Calculated properties

GaAl4P4As (Cm), Vac_Al^{×} (site 4 of 4), 30-atom cell; PBEsol+D3(BJ) (remark: doubtful: the moment doesn't fit the electron count, so bands are partly filled on this k-mesh); computed maximum bandgap in the neighbourhood of the Fermi energy: 1.148 eV; computed HOMO-LUMO gap: 0.000 eV
Ge3Si3N8 (Imm2), Vac_Ge^{×} (4-fold site), 28-atom cell; LDA (remark: doubtful: the cell, or its vacuum, may be too small for this result); computed maximum bandgap in the neighbourhood of the Fermi energy: 1.779 eV; computed HOMO-LUMO gap: 0.000 eV
GaAlAsSb (P3m1); HSE; computed maximum bandgap in the neighbourhood of the Fermi energy: 1.096 eV; computed HOMO-LUMO gap: 1.096 eV
Bi3SbS6, 2D sheet; GGA-PBEsol; computed maximum bandgap in the neighbourhood of the Fermi energy: 0.806 eV; computed HOMO-LUMO gap: 0.806 eV
wurtzite AlN (P6_3mc); HSE06@PBE; computed maximum bandgap in the neighbourhood of the Fermi energy: 5.540 eV; computed HOMO-LUMO gap: 5.540 eV; vs expt.: band gap = 6.2 eV (2H, direct)
ZrSiC2 (R3m), neutral O interstitial, 28-atom cell; PBE0@PBE; computed maximum bandgap in the neighbourhood of the Fermi energy: 2.375 eV; computed HOMO-LUMO gap: 2.375 eV
Cu2O (Pn-3m); PBE+U; computed maximum bandgap in the neighbourhood of the Fermi energy: 0.635 eV; computed HOMO-LUMO gap: 0.635 eV; vs expt.: band gap = 2.17 eV (300 K, direct)
Ag2S (Cmcm), I_S, 1 in 8; GGA-PBE; computed maximum bandgap in the neighbourhood of the Fermi energy: 0.471 eV; computed HOMO-LUMO gap: 0.000 eV; vs expt.: undoped Ag2S (α): band gap = 1.0 eV (approximate)
Mg4SiGe (R-3m), under +1.6% of biaxial strain in the (0001) plane ({111} on the underlying cubic axes); HSE; computed maximum bandgap in the neighbourhood of the Fermi energy: 0.474 eV; computed HOMO-LUMO gap: 0.474 eV
Ge3Si (R3m), Bi_Ge (next to 4 Ge), 1 in 21; SCAN; computed maximum bandgap in the neighbourhood of the Fermi energy: 0.247 eV; computed HOMO-LUMO gap: 0.000 eV
SiGe (R3m), under +0.5% of biaxial strain in the (0001) plane ({111} on the underlying cubic axes); r²SCAN; computed maximum bandgap in the neighbourhood of the Fermi energy: 0.705 eV; computed HOMO-LUMO gap: 0.705 eV; vs expt.: Si0.5Ge0.5 (alloy, amorphous): optical gap = 1.43 eV (film, hydrogenated a-Si,Ge:H, about 50 at.% Ge, magnetron sputtered, Tauc plot)
beta-K2CO3, B_C, 12.5% B; LDA; computed maximum bandgap in the neighbourhood of the Fermi energy: 3.626 eV; computed HOMO-LUMO gap: 0.068 eV
Ba3HfSn2O9 (P4/mmm), neutral H interstitial, 30-atom cell; GGA-PBE; computed maximum bandgap in the neighbourhood of the Fermi energy: 1.617 eV; computed HOMO-LUMO gap: 0.000 eV
beta-Si3N4 (P6_3/m), O_N (site 1 of 2), 1 in 16; r²SCAN (remark: doubtful); computed maximum bandgap in the neighbourhood of the Fermi energy: 4.575 eV; vs expt.: undoped Si3N4 (γ, spinel, Fd-3m): band gap = 5.05 eV
SnPtS2Se2 (P3m1), Se_Pt^{×}, 24-atom cell; HSE06@PBE (remark: doubtful: the step to a band edge, which was taken from another method's bands, may not hold here); computed maximum bandgap in the neighbourhood of the Fermi energy: 0.649 eV; computed HOMO-LUMO gap: 0.649 eV
GaAl3S6 (R3), P_S (site 2 of 2), 16.7% P; r²SCAN; computed maximum bandgap in the neighbourhood of the Fermi energy: 1.302 eV; computed HOMO-LUMO gap: 0.000 eV
Ga5AlP2As4 (Pm); LDA; computed maximum bandgap in the neighbourhood of the Fermi energy: 0.885 eV; computed HOMO-LUMO gap: 0.885 eV
GaSe, Zn_Ga in a sheet, 1 in 18; GGA-PBEsol (remark: doubtful: the moment doesn't fit the electron count, so bands are partly filled on this k-mesh); computed maximum bandgap in the neighbourhood of the Fermi energy: 1.537 eV; computed HOMO-LUMO gap: 0.000 eV
CdSnO3 (R32), Al_Sn, 1 in 6; B3LYP; computed maximum bandgap in the neighbourhood of the Fermi energy: 1.558 eV; computed HOMO-LUMO gap: 0.000 eV; total spin moment per cell: 1 Bohr magnetons; largest local spin magnetic moment μ_spin: 0.170 Bohr magnetons; vs expt.: undoped CdSnO3 (Pnma): band gap = 3.0 eV (powder)
MgZnO2 (R3m), Vac_O^{×} (next to 1 Mg and 3 Zn), under +3% of biaxial strain in the (0001) plane ({111} on the underlying cubic axes), 28-atom cell; AM05; computed maximum bandgap in the neighbourhood of the Fermi energy: 1.685 eV; computed HOMO-LUMO gap: 1.685 eV; vs expt.: MgZnO2 (alloy, P63mc): band gap = 4.5 eV (film)
K2PtF6 (P-3); GGA-PBEsol; computed maximum bandgap in the neighbourhood of the Fermi energy: 2.606 eV; computed HOMO-LUMO gap: 2.606 eV
Al2ScInN4 (R3m); WC; computed maximum bandgap in the neighbourhood of the Fermi energy: 1.523 eV; computed HOMO-LUMO gap: 1.523 eV
GeSi3O8 (C2), Sb_Si (site 2 of 2), 1 in 6; HSE06@PBE; computed maximum bandgap in the neighbourhood of the Fermi energy: 2.784 eV; computed HOMO-LUMO gap: 1.826 eV; total spin moment per cell: 1 Bohr magnetons; largest local spin magnetic moment μ_spin: 0.190 Bohr magnetons
InS, Te substituting for S in a sheet, 1 in 18; GGA-PBE; computed maximum bandgap in the neighbourhood of the Fermi energy: 1.891 eV; computed HOMO-LUMO gap: 1.891 eV